Task: estimate the DFT (PBE) result for BaPbHfZrO6 (No. 47).
Answer: volume 14.8 Å³ per atom

Q: What does SevenNet-l3i5 (machine-learned potential) give for CrZrN2 (No. 123)?
A: The volume is 10.9 Å³ per atom.

Q: What does GFN1-xTB (tight binding) give for InGa2As3 (Imm2) (at 2 GPa)?
A: The volume is 23.7 Å³ per atom.

Task: estimate the DFT (PBE) result for AuCuNiSn (No. 31).
Answer: density of states within about 0.2 eV of the Fermi level 0.458 states/eV per atom

Task: estimate the DFT (PBEsol) result for TaCd3 (No. 221).
Answer: elastic constant C44 72.72 GPa, Poisson's ratio (Hill average) 0.298, longitudinal speed of sound in a polycrystal 4.132 km/s, transverse speed of sound in a polycrystal 2.217 km/s and elastic Debye temperature 277.4 K

Task: estimate the DFT (PBEsol) result for ScYAlN3 (No. 156) (in the ScInAlN3 lattice).
Answer: shear modulus (Hill average) 148.5 GPa, Young's modulus (Hill average) 371.2 GPa, elastic constant C11 436.1 GPa, elastic constant C12 159.0 GPa, elastic constant C13 136.5 GPa and elastic constant C33 488.1 GPa

Task: estimate the rigid-ion Morse (force field) result for Sn2GeSiO8 (No. 82) (remark: without LO-TO splitting).
Answer: highest zone-center phonon frequency 884 cm⁻¹

Task: estimate the LAK result for CaPt3O6 (No. 65) (remark: doubtful).
Answer: hole mass (harmonic mean over directions) 1.003 m_e

Task: estimate the DFT (PBE) result for BaSrNb2O6 (No. 225) ((001) biaxial strain, ε = -0.75%).
Answer: volume 13.5 Å³ per atom

Task: estimate the PBE+D3(BJ) result for trigonal Te (+2% strain applied along the [11-20] axis) (remark: doubtful: the gap is so narrow that the bands may be crossed or inverted).
Answer: theoretical smallest direct gap 0.057 eV
In the lab, unstrained Te (P3221) shows a band gap of 0.33 eV.

Q: What does AM05 give for HfZr2N3 (C2/m)?
A: The density of states within about 0.4 eV of the Fermi level is 0.314 states/eV per atom.

Q: What does r²SCAN+rVV10 give for VPbSSe3 (No. 156)?
A: The net magnetic moment is 0.19 μB per atom.

Task: estimate the rev-vdW-DF2 result for AlBN2 (No. 187).
Answer: lattice constant a 2.880 Å, lattice constant c 6.330 Å, density 2.404 g/cm³ and mean distance to the nearest neighbour 1.663 Å

Q: What does DFT-LDA give for Ga2PAs (P3m1) (+0.8% uniaxial strain along [0001])?
A: The mean electron effective mass is 0.17 electron masses.

Q: What does PET-OMat-S (machine-learned potential) give for Na2Pd3Ni3Ge4 (P6/mmm) (-0.5% uniaxial strain along [0001])?
A: The energy relative to the unstrained cell is 0.165 meV/atom and the uniaxial stress, positive in tension is -0.633 GPa.

Task: estimate the DFT (PBEsol) result for InGa2N3 (No. 156).
Answer: shear modulus (Hill average) 79.30 GPa, Young's modulus (Hill average) 204.8 GPa, elastic constant C11 286.6 GPa, elastic constant C12 102.4 GPa and elastic constant C13 87.53 GPa

Task: estimate the DFT (PBEsol) result for YInAlN3 (I4mm) (at 2.5 GPa).
Answer: change in volume -1.362 %

Task: estimate the DFT (PBE) result for TiWNb2Co8 (No. 156).
Answer: net magnetic moment 0.15 μB per atom

Q: What does DFT (PBEsol) give for CoSnS3 (No. 161) (non-spin-polarized)?
A: The density of states within about 0.2 eV of the Fermi level is 0.545 states/eV per atom.

Task: estimate the DFT (PBE) result for ordered Ga0.6In0.4N (No. 166).
Answer: shear modulus (Hill average) 94.72 GPa, Young's modulus (Hill average) 242.6 GPa, elastic constant C11 327.5 GPa, elastic constant C12 141.8 GPa and elastic constant C13 79.76 GPa

Q: What does DFT (PBEsol) give for In6AlAs7 (No. 8) (+0.8% strain applied along the [100] axis)?
A: The volume is 27.4 Å³ per atom.

Q: What does DFT-LDA give for Li2NbTaO6 (R3)?
A: The formation energy is -3.02 eV per atom.

Task: estimate the PBEsol+SOC result for ordered GeSe0.4Te0.6 (No. 166) (remark: doubtful: it includes the strain energy of another functional's geometry).
Answer: formation energy -0.14 eV per atom

Task: estimate the DFT (PBEsol) result for VHfCN (No. 160).
Answer: density of states within about 0.2 eV of the Fermi level 0.438 states/eV per atom and mean Fermi velocity 4.107 10⁵ m/s

Task: estimate the optB88-vdW result for LiCuO2 (No. 12) (remark: without LO-TO splitting).
Answer: highest zone-center phonon frequency 611 cm⁻¹

Q: What does PET-OMat-S (machine-learned potential) give for Cu4Al3 (C2/m) (+2% biaxial strain in the (001) plane, other dimensions held)?
A: The energy relative to the unstrained cell is 8.078 meV/atom and the mean in-plane stress, positive in tension is 4.749 GPa.

Task: estimate the DFT (PBEsol) result for TiGe3O6 (P4/mmm).
Answer: formation energy -1.67 eV per atom

Task: estimate the DFT-LDA result for InGaPAs (No. 156) ((0001) biaxial strain, ε = +1.2%).
Answer: lowest optical phonon at the zone centre (negative if imaginary) 52.51 cm⁻¹

Q: What does DFT (PBEsol) give for ScIn4GaN6 (C2/m) (-0.8% biaxial strain in the (001) plane) (remark: doubtful)?
A: The hole mass (harmonic mean over directions) is 0.642 m_e.

Task: estimate the DFT (PBEsol) result for NbC (No. 186).
Answer: volume 12.4 Å³ per atom
As measured, NbC (Fm-3m) has a volume of 11.16 Å³/atom (diffraction).

Task: estimate the DFT-LDA result for PbSnBi2 (No. 160).
Answer: density 9.958 g/cm³, mean distance to the nearest neighbour 3.124 Å, lattice constant a 4.269 Å, lattice constant c 23.58 Å and mean distance from the Sn site to its 6 nearest neighbours 3.116 Å

Task: estimate the MACE-MPA-0 (machine-learned potential) result for a sheet of TaS2.
Answer: lowest optical phonon at the zone centre (negative if imaginary) 170.3 cm⁻¹